Formula, Symmetry, Case, Theory, Result, expt.
tetragonal Sr2HfTiO6, P4/mmm, -, DFT (PBEsol), lattice parameter a 5.640 Å; lattice constant c 4.019 Å; ρ 6.463 g/cm³; mean nearest-neighbour distance 2.137 Å; shortest Ti–neighbor distance in the first coordination shell 1.941 Å; maximum distance from Ti to its first-shell neighbors 2.009 Å, -
monoclinic VPtTe4, P2/m, (100)-plane biaxial strain: +3%, PBE+D3(BJ), lattice parameter a 5.428 Å; lattice constant b 3.949 Å; lattice constant c 7.042 Å; ρ 8.321 g/cm³; mean nearest-neighbour distance 2.712 Å; shortest Te–neighbor distance in the first coordination shell 2.691 Å, -
rhombohedral CaAl2HfO6, R32, pressurized to 3 GPa, DFT (PBEsol), lattice parameter a 5.197 Å; lattice constant c 12.43 Å; ρ 6.316 g/cm³; mean nearest-neighbour distance 1.927 Å; shortest O–neighbor distance in the first coordination shell 1.850 Å; maximum distance from O to its first-shell neighbors 2.040 Å, -
Ag6Cu6Sn3Sb, Pmm2, -, DFT (PBEsol), lattice parameter a 4.511 Å; lattice constant b 5.783 Å; lattice constant c 9.955 Å; ρ 9.632 g/cm³; mean nearest-neighbour distance 2.748 Å; shortest Ag–neighbor distance in the first coordination shell 2.693 Å, -
monoclinic CaCd2ZnO4, Pm, "Pm site ordering, fraction of unlike pairs = 46%", DFT (PBE), lattice parameter a 5.681 Å; lattice constant b 3.610 Å; lattice constant c 6.243 Å; ρ 5.114 g/cm³; mean nearest-neighbour distance 2.115 Å, -
trigonal CuGaSSe, P3m1, (11-20)-plane biaxial strain: +1%, DFT (PBE), lattice parameter a 3.957 Å; lattice constant c 6.476 Å; ρ 4.667 g/cm³; mean nearest-neighbour distance 2.366 Å; shortest Ga–neighbor distance in the first coordination shell 2.395 Å; maximum distance from Ga to its first-shell neighbors 2.493 Å, -
tetragonal K2TaNbO6, P4/mmm, uniaxially strained by +1.2% along [001], DFT (PBE), lattice parameter a 4.018 Å; lattice constant c 8.148 Å; ρ 5.657 g/cm³; mean nearest-neighbour distance 2.181 Å; shortest Nb–neighbor distance in the first coordination shell 2.009 Å; maximum distance from Nb to its first-shell neighbors 2.038 Å, -
monoclinic Cu3Al5, Pm, uniaxially strained by +1% along [100], DFT (PBE), lattice parameter a 4.625 Å; lattice constant b 2.784 Å; lattice constant c 9.180 Å; ρ 4.649 g/cm³; mean nearest-neighbour distance 2.638 Å; shortest Al–neighbor distance in the first coordination shell 2.564 Å, -
cubic NiCo2Se4, Fd-3m, -, DFT (PBEsol), lattice parameter a 9.720 Å; ρ 7.124 g/cm³; mean nearest-neighbour distance 2.282 Å; shortest Ni–neighbor distance in the first coordination shell 2.256 Å; maximum distance from Ni to its first-shell neighbors 2.256 Å, -
monoclinic potassium hexabromostannate(IV), -, -, r2SCAN meta-GGA, lattice parameter a 7.456 Å; lattice constant b 7.698 Å; lattice constant c 12.86 Å; ρ 3.711 g/cm³; mean nearest-neighbour distance 2.787 Å; conventional unit-cell parameter β 124.9 deg, "a = 7.435, b = 7.437 Å (single crystal, single-crystal X-ray diffraction, on the paper's own axes); K2SnBr6 (phase not stated): density = 3.783 g/cm³"
monoclinic TiVSi4, P2_1/m, -, r2SCAN meta-GGA, lattice parameter a 6.810 Å; lattice constant b 3.550 Å; lattice constant c 6.931 Å; ρ 4.327 g/cm³; mean nearest-neighbour distance 2.466 Å; conventional unit-cell parameter β 104.7 deg, -
Hf3TiN4, C2/m, -1.5% biaxial strain in the (010) plane, DFT (PBE), lattice parameter a 10.34 Å; lattice constant b 3.209 Å; lattice constant c 5.423 Å; ρ 11.98 g/cm³; mean nearest-neighbour distance 2.191 Å; shortest Hf–neighbor distance in the first coordination shell 2.186 Å, -
orthorhombic tetratantalum hafnium pentacarbide, Immm, -, r2SCAN meta-GGA, lattice parameter a 3.178 Å; lattice constant b 4.502 Å; lattice constant c 15.89 Å; ρ 14.06 g/cm³; mean nearest-neighbour distance 2.235 Å; shortest C–neighbor distance in the first coordination shell 2.229 Å, -
tetragonal Li3Mn2Zn3, P4mm, -, DFT (PBE), lattice parameter a 4.133 Å; lattice constant c 7.116 Å; ρ 4.465 g/cm³; mean nearest-neighbour distance 2.662 Å, -
B2 YZn, Pm-3m, pressurized to 2 GPa, DFT (PBE), lattice parameter a 3.541 Å; ρ 5.768 g/cm³; mean nearest-neighbour distance 3.067 Å; shortest Zn–neighbor distance in the first coordination shell 3.067 Å; maximum distance from Zn to its first-shell neighbors 3.067 Å; relative volume change -3.039 %, "YZn (CsCl type, Pm-3m) at ambient pressure: a = 3.577 Å (298 K)"
monoclinic SnGe2Si3N8, Pm, (010)-plane biaxial strain: -2.4%, DFT (PBE), lattice parameter a 7.672 Å; lattice constant b 3.096 Å; lattice constant c 7.804 Å; ρ 4.666 g/cm³; mean nearest-neighbour distance 1.780 Å; shortest Sn–neighbor distance in the first coordination shell 1.974 Å, -
tetragonal Ba2TaSnO6, P4/mmm, (001)-plane biaxial strain: +3%, DFT (PBEsol), lattice parameter a 4.227 Å; lattice constant c 16.32 Å; ρ 7.636 g/cm³; mean nearest-neighbour distance 2.228 Å; shortest O–neighbor distance in the first coordination shell 1.959 Å; maximum distance from O to its first-shell neighbors 2.130 Å, -
orthorhombic LiCaN, Pnma, -, DFT (PBEsol), lattice parameter a 8.413 Å; lattice constant b 3.630 Å; lattice constant c 5.486 Å; ρ 2.420 g/cm³; mean nearest-neighbour distance 2.183 Å; shortest Li–neighbor distance in the first coordination shell 2.067 Å, "a = 8.493, b = 3.682, c = 5.55 Å (powder X-ray diffraction, on the paper's own axes)"
NbSiC2, P3m1, -0.8% biaxial strain in the (0001) plane, DFT (PBE), lattice parameter a 3.192 Å; lattice constant c 11.07 Å; ρ 4.929 g/cm³; mean nearest-neighbour distance 1.968 Å; shortest C–neighbor distance in the first coordination shell 1.915 Å; maximum distance from C to its first-shell neighbors 2.087 Å, -
monoclinic FeCo2Ni3, P2/m, (001)-plane biaxial strain: +1.5%, DFT-LDA, lattice parameter a 4.316 Å; lattice constant b 2.445 Å; lattice constant c 5.903 Å; ρ 9.330 g/cm³; mean nearest-neighbour distance 2.400 Å; shortest Co–neighbor distance in the first coordination shell 2.398 Å, -
Fe8PtNi3, P-3m1, -0.75% uniaxial strain along [0001], DFT (PBEsol), lattice parameter a 2.549 Å; lattice constant c 24.64 Å; ρ 9.797 g/cm³; mean nearest-neighbour distance 2.487 Å; shortest Fe–neighbor distance in the first coordination shell 2.466 Å; maximum distance from Fe to its first-shell neighbors 2.666 Å, -
monoclinic ordered Ta0.5Nb0.5Mo, P2/m, uniaxially strained by +3.6% along [100], DFT (PBEsol), lattice parameter a 2.902 Å; lattice constant b 4.407 Å; lattice constant c 5.239 Å; ρ 11.73 g/cm³; mean nearest-neighbour distance 2.725 Å; shortest Ta–neighbor distance in the first coordination shell 2.729 Å, -
TaPtTe4, C2/m, at 4 GPa, PBE+D3(BJ), lattice parameter a 13.52 Å; lattice constant b 3.736 Å; lattice constant c 6.890 Å; ρ 10.06 g/cm³; mean nearest-neighbour distance 2.714 Å; average nearest-neighbor distance at the 3-coordinate Te site 2.727 Å, -
orthorhombic Y2Re4SiGeC2, Amm2, -, r2SCAN meta-GGA, lattice parameter a 7.349 Å; lattice constant b 3.963 Å; lattice constant c 10.86 Å; ρ 11.00 g/cm³; mean nearest-neighbour distance 2.207 Å; shortest C–neighbor distance in the first coordination shell 1.933 Å, -